POF (P21); r2SCAN+D3(BJ); mean atomic volume 15.1 A^3/atom
Rb2SeSO5 (P1); DFT (LDA); mean atomic volume 19.3 A^3/atom
ZrTaGaC (zirconium tantalum gallium carbide) (P-3m1); hybrid DFT (HSE06); mean atomic volume 15.4 A^3/atom
BaFeSO6 (P312); DFT (PBEsol); mean atomic volume 12.4 A^3/atom
intermetallic La3AuGa2 (P4/mmm); vdW-DF2; mean atomic volume 29.6 A^3/atom
Ce2N2Se (P-3m1), -1% biaxial strain in the (0001) plane; DFT (r2SCAN); mean atomic volume 18.4 A^3/atom
TaNb2Ru6Pt3 (C2/m); hybrid DFT (HSE06); mean atomic volume 14.5 A^3/atom
LaCuP (P63/mmc); WC; mean atomic volume 19.4 A^3/atom
intermetallic BaCuZnGa (R3m); SevenNet-0 (machine-learned potential); mean atomic volume 24.1 A^3/atom
GaAlAsN (P3m1); DFT (PBEsol); mean atomic volume 16.5 A^3/atom
RbLi2SbBr6 (R-3), +0.8% biaxial strain in the (0001) plane; DFT (PBEsol); mean atomic volume 33.8 A^3/atom
intermetallic Hf4Nb4MgIn (Cmmm); DFT (r2SCAN); mean atomic volume 20.3 A^3/atom
cubic perovskite cesium calcium bromide; DFT (r2SCAN); mean atomic volume 37.3 A^3/atom
MoN2 (molybdenum dinitride) (P-6m2), at 10 GPa; PET-MAD-S 1.6 (machine-learned potential); mean atomic volume 9.0 A^3/atom
intermetallic InAu2Al (P4/mmm); PET-OMat-S (machine-learned potential); mean atomic volume 19.2 A^3/atom
Os2Se5 (osmium selenide) (C2/m); hybrid DFT (HSE06); mean atomic volume 23.4 A^3/atom
ScHfTi2O4 (scandium hafnium titanium oxide) (P2/m); DFT (PBEsol); mean atomic volume 10.2 A^3/atom
LaSn2Sb (P4/mmm); DFT (PBEsol); mean atomic volume 26.7 A^3/atom
Ag2InScSe3S (P1); DFT (PBEsol); mean atomic volume 26.0 A^3/atom
AgTl3P2Se2 (P-4m2); DFT (r2SCAN); mean atomic volume 28.5 A^3/atom
Li2LaAlTe4 (lithium lanthanum aluminum telluride) (P2/m); DFT (r2SCAN); mean atomic volume 28.5 A^3/atom
Ga2Al5P4Sb3 (R3m), +4.5% biaxial strain in the (11-20) plane; DFT (r2SCAN); mean atomic volume 25.7 A^3/atom
Sc3In2N5 (scandium indium nitride) (C2/m); DFT (PBEsol); mean atomic volume 11.7 A^3/atom
TaGe2 (tantalum digermanide) (P6222); hybrid DFT (HSE06); mean atomic volume 16.0 A^3/atom; vs experimental value: volume = 15.79 Å³/atom (diffraction)